{"compound": "BaAuZn2Ga", "space_group": "I4mm", "system": "Hf substituting for Ba, 1 in 5", "method": "r²SCAN", "energy of substitution [eV]": 1.89}
{"compound": "triclinic Pt4SSe4Te3", "space_group": "P1, triclinic", "system": "substitutional phosphorus impurity at the selenium site (site 4 of 4), substituted fraction x = 1/8", "method": "rVV10", "a-axis lattice constant [Å]": 3.909, "lattice parameter b [Å]": 6.737, "cell length c [Å]": 11.29, "mean dopant–neighbour distance over the 3 closest atoms [Å]": 2.437, "change in average atomic volume [%]": -1.218}
{"compound": "orthorhombic Cr2CuC", "space_group": "Pmmn, orthorhombic", "method": "r²SCAN-L", "remark": "doubtful: it includes the strain energy of another functional's geometry", "formation enthalpy [eV atom⁻¹]": 0.16}
{"compound": "VPt5Ni6", "space_group": "Immm", "system": "neutral Pt vacancy (site 3 of 3), 36-atom cell", "method": "r²SCAN", "average outward relaxation of the first-neighbor shell around the defect [Å]": -0.073, "largest displacement magnitude among host-lattice atoms [Å]": 0.154}
{"compound": "tetragonal Ta2AuAl(100) surface", "space_group": "I4/mmm, tetragonal", "system": "9.7 Å thick layer", "method": "r²SCAN", "nearest-neighbor distance averaged over all atoms [Å]": 2.725, "film thickness t from the outermost nuclear positions [Å]": 7.705, "smallest interatomic separation [Å]": 2.698}
{"compound": "BiInSb2Te6", "space_group": "P1", "system": "neutral Te vacancy (site 3 of 6), 30-atom cell, from the pure elements", "method": "rVV10", "energy of formation [eV]": 1.50}
{"compound": "Hf3Si", "system": "(100) film, about 11 Å thick", "method": "HSE06", "calculated VBM–CBM gap [eV]": 0.00}
{"compound": "Heusler ThAu2In(110) surface", "system": "10.0 Å thick layer", "method": "PBEsol", "surface energy γ [J m⁻²]": 1.14}
{"compound": "trigonal In3P2Sb", "space_group": "P3m1, trigonal", "system": "neutral phosphorus antisite on the antimony site (site 1 of 2), calculated in a cell of 48 atoms", "method": "r²SCAN", "average outward relaxation of the first-neighbor shell around the defect [Å]": -0.182, "largest displacement magnitude among host-lattice atoms [Å]": 0.240}
{"compound": "NbMo4SSe9", "space_group": "Cm", "system": "sheet, 2 layers", "method": "LDA", "density of states N(E) averaged over approximately EF ± 0.2 eV [states/eV per atom]": 0.376}
{"compound": "tetragonal Bi2O2BrI", "space_group": "P4mm, tetragonal", "method": "MACE-MPA-0 (machine-learned potential)", "remark": "doubtful: it includes the strain energy of another functional's geometry", "formation enthalpy [eV atom⁻¹]": -1.22}
{"compound": "Y2Ni6B", "system": "(111)-oriented slab, thickness: approx. 9 Å, indexing: ordered cell, substitution: La for outermost Y", "method": "HSE06", "density of states N(E) averaged over approximately EF ± 0.2 eV [states/eV per atom]": 0.422}
{"compound": "Au4In", "space_group": "C2/m", "method": "HISS", "density of states N(E) averaged over approximately EF ± 0.4 eV [states/eV per atom]": 0.228}
{"compound": "rhombohedral AsP3", "space_group": "R3m, rhombohedral", "system": "substitutional silicon impurity at the arsenic site, substituted fraction x = 1/16", "method": "LDA", "density of states N(E) averaged over approximately EF ± 0.4 eV [states/eV per atom]": 0.173}
{"compound": "monoclinic SrCuMnTe3", "space_group": "P21/m, monoclinic", "method": "r²SCAN", "density of states N(E) averaged over approximately EF ± 0.4 eV [states/eV per atom]": 0.411, "spin polarization near EF [%]": 78.39, "maximum local spin moment [Bohr magnetons]": 4.039}
{"compound": "Zr2TaFe", "system": "(110) film, about 9 Å thick, with Mn for the outermost Fe", "method": "HSE06", "electron work function [eV]": 4.10}
{"compound": "monoclinic MgZn7S5Te3", "space_group": "Cm, monoclinic", "system": "substitutional bismuth impurity at the sulfur site (site 4 of 5), substituted fraction x = 1/10", "method": "M06-SX", "calculated largest energy gap near the Fermi level [eV]": 0.769, "calculated HOMO-LUMO energy gap ΔEHL [eV]": 0.737, "net spin magnetization integrated over the cell [Bohr magnetons]": 1, "maximum local spin moment [Bohr magnetons]": 0.304}
{"compound": "rhombohedral CaRh2In", "space_group": "R-3m, rhombohedral", "method": "SevenNet-l3i5 (machine-learned potential)", "volume [A^3/atom]": 21.6}
{"compound": "orthorhombic EuIrSn2(010) surface", "space_group": "Cmcm, orthorhombic", "system": "16.5 Å thick layer", "method": "PBEsol", "calculated VBM–CBM gap [eV]": 0.00}
{"compound": "LaCu2SnSb", "system": "(110)-oriented slab, t_film ≈ 9 Å, surface ∥ parent {100}_tet, Au replacing the outermost Cu", "method": "r²SCAN", "density of states N(E) averaged over approximately EF ± 0.2 eV [states/eV per atom]": 0.392}
{"compound": "monoclinic Bi2Sb2S3Te3", "space_group": "Pm, monoclinic", "system": "2D form, 1-layer", "method": "HSE06+D3(BJ)", "calculated VBM–CBM gap [eV]": 1.11}
{"compound": "AuCu3-type NpPd3", "system": "substitutional zinc impurity at the palladium site, substituted fraction x = 1/24", "method": "SOGGA", "density of states N(E) averaged over approximately EF ± 0.4 eV [states/eV per atom]": 1.778, "net spin magnetization integrated over the cell [Bohr magnetons]": 0.000, "maximum local spin moment [Bohr magnetons]": 3.456}
{"compound": "tetragonal CuAlBr4", "space_group": "P-42c, tetragonal", "system": "substitutional zinc impurity at the aluminum site, substituted fraction x = 1/4", "method": "PBEsol", "calculated largest energy gap near the Fermi level [eV]": 2.445, "calculated HOMO-LUMO energy gap ΔEHL [eV]": 0.000, "lab value": "undoped CuAlBr4 (P-42c): optical gap 4.39 eV (powder, diffuse reflectance onset)"}
{"compound": "rhombohedral Os7Ru2As6", "space_group": "R3, rhombohedral", "method": "r²SCAN+SOC", "remark": "doubtful: it includes the strain energy of another functional's geometry", "mixing enthalpy with respect to P-3m1 Ru3As2 and P-3m1 Os3As2 [meV atom⁻¹]": -0.380}